compound, space group, theory, result, experimental value
Sn3SeI2Br2, P-3m1, HSE06, computed least direct gap 1.26 eV, -
AgCs5Cl4, P4/mmm, HSE06, computed least direct gap 1.88 eV, -
BiBa2I, R-3m, HSE06, computed least direct gap 1.48 eV, -
SrB2S4, R-3, HSE06, computed least direct gap 3.94 eV, -
Cu2SrO2, I41/amd, HSE06, computed least direct gap 3.12 eV, band gap 3.3 eV
Li2NiCoO4, P2/m, r2SCANh, computed least direct gap 1.54 eV; density 5.04 g/cm³, -
WNaO3F, P21, HSE06, computed least direct gap 3.49 eV, -
perovskite KZnF3, Pm-3m, HSE06, computed least direct gap 8.20 eV, -
Zn5Sb2Br4, C2, HSE06, computed least direct gap 1.99 eV, -
K2PdC4N4, C2/m, HSE06, computed least direct gap 5.68 eV; density 2.03 g/cm³; energy above competing phases 90 meV/atom, -
Ca4GeSeS4, I4, HSE06, computed least direct gap 2.80 eV; density 3.13 g/cm³, -
WTe2, P-6m2, HSE06, computed least direct gap 1.52 eV, -
ZnK2O2, Ibam, HSE06, computed least direct gap 3.62 eV; density 3.44 g/cm³; energy above competing phases -16 meV/atom, density 3.36 g/cm³ (orthorhombic)
Sr2NCl, R-3m, HSE06, computed least direct gap 2.92 eV, -
Li3AgS2, Ibam, HSE06, computed least direct gap 3.13 eV, -
chalcopyrite GaAgSe2, I-42d, HSE06, computed least direct gap 1.44 eV, "band gap 1.8 eV (powder, optical band gap)"